We ran PET-OMAD-S (machine-learned potential) on InGa5SbAs5 (P3m1) and found that its volume per atom is 25 Å^3/atom. We ran PET-OMat-S (machine-learned potential) on monoclinic sodium ferrite (C2/m) and found that its volume per atom is 11 Å^3/atom. In the lab, NaFeO2 (Pna21) shows a volume of 13.60 Å³/atom (diffraction).